Calculated properties

Task: estimate the LDA result for Ir2HgGa (space group Fm-3m).
Answer: density of electronic states g(E) within roughly 0.2 eV on either side of the Fermi level 0.347 states/eV per atom, average v$_{F}$ 6.719 10⁵ m/s, polycrystalline shear modulus in the Voigt-Reuss-Hill approximation 15.82 GPa, isotropic Young's modulus in the Voigt–Reuss–Hill (VRH) scheme 46.44 GPa, elastic stiffness c11 287.4 GPa and elastic stiffness c12 214.6 GPa

Q: What does r²SCAN give for BaPb2Te3 (space group P-3m1) (+1% biaxial strain in the (0001) plane, other dimensions held)?
A: The average electron effective mass is 0.21 m_e.

Task: estimate the r²SCAN result for SrGeS3 (space group Pm-3m).
Answer: ν$_{VRH}$ 0.284, longitudinal wave speed c$_{L}$ in a polycrystal 5.410 km/s, polycrystalline shear wave velocity 2.971 km/s and Debye temperature from elastic wave velocities 352.6 K

Task: estimate the HSE06 result for In$_{2}$AgSc (space group Fm$\bar{3}$m).
Answer: calculated band gap 0.0 eV

Task: estimate the vdW-DF-cx result for Ti (space group Fm-3m).
Answer: elastic stiffness c44 63.56 GPa, ν$_{VRH}$ 0.354, longitudinal wave speed c$_{L}$ in a polycrystal 5.991 km/s, polycrystalline shear wave velocity 2.847 km/s and Debye temperature from elastic wave velocities 371.9 K
In the lab, Ti (P63/mmc) shows a longitudinal speed of sound of 6.07 km/s (polycrystal, 295 K), a transverse speed of sound of 3125 m/s (298 K) and a Debye temperature of 420 K (low-temperature value). In the lab, Ti (hcp, P63/mmc) shows a Poisson's ratio of 0.33.

Q: What does HISS give for Co$_{5}$Zr (space group F$\bar{4}$3m)?
A: The calculated band gap is 0.0 eV.

Q: What does r²SCAN give for SnTiVN4 (space group Cmc21)?
A: The density of electronic states g(E) within roughly 0.4 eV on either side of the Fermi level is 0.298 states/eV per atom.

Task: estimate the DD-r²SCANH result for Ca$_{3}$BaLiB$_{3}$N$_{6}$ (space group R$\bar{3}$m) (lattice fixed to that of LiBaSr$_{3}$B$_{3}$N$_{6}$).
Answer: calculated band gap 4.1 eV

Q: What does PET-OMAD-S (machine-learned potential) give for ordered Hf$_{3}$Ge$_{0.5}$Si$_{0.5}$ (space group Pm$\bar{3}$)?
A: The cell volume per atom is 19 Å^3/atom.

Q: What does PBEsol give for PbCoS2 (space group P4/nmm) (no spin)?
A: The density of electronic states g(E) within roughly 0.4 eV on either side of the Fermi level is 0.593 states/eV per atom and the relative energy (reference: run with ferromagnetic initial moments) is 0.56 meV per Co atom.

Q: What does r²SCAN give for Al$_{2}$CaAs$_{2}$ (space group R$\bar{3}$m)?
A: The calculated minimum direct energy gap is 1.444 eV.

Q: What does r²SCAN+rVV10 give for Pb$_{2}$FeMn$_{3}$F$_{12}$ (space group C2)?
A: The cell volume per atom is 15 Å^3/atom.

Task: estimate the rVV10+U+SOC result for cubic perovskite samarium nickelate (P4/mmm before relaxation).
Answer: density of electronic states g(E) within roughly 0.2 eV on either side of the Fermi level 0.108 states/eV per atom, largest local magnetic moment (spin contribution) 4.864 Bohr magnetons and largest orbital moment magnitude on any atom 1.458 Bohr magnetons

Task: estimate the vdW-DF-cx result for RhPdNi2Ge2 (space group P4mm) (+1.5% uniaxial strain along [100]).
Answer: density of electronic states g(E) within roughly 0.2 eV on either side of the Fermi level 0.404 states/eV per atom

Q: What does r²SCAN give for ZnAg$_{2}$IrSc$_{4}$ (space group R$\bar{3}$m) (at p = 12 GPa)?
A: The lattice parameter a is 4.578 Å, the lattice constant c is 22.45 Å, the D$_{calc}$ is 7.988 g cm⁻³, the mean distance to the closest neighbouring atom is 2.759 Å, the shortest Sc–neighbor distance in the first coordination shell is 2.722 Å and the maximum distance from Sc to its first-shell neighbors is 3.229 Å.

Task: estimate the SG4 result for BiIn$_{5}$Cu$_{2}$Ni$_{2}$ (space group P3m1) (lattice fixed to that of Ni$_{2}$Ag$_{2}$In$_{5}$Bi).
Answer: density of electronic states g(E) within roughly 0.2 eV on either side of the Fermi level 0.478 states/eV per atom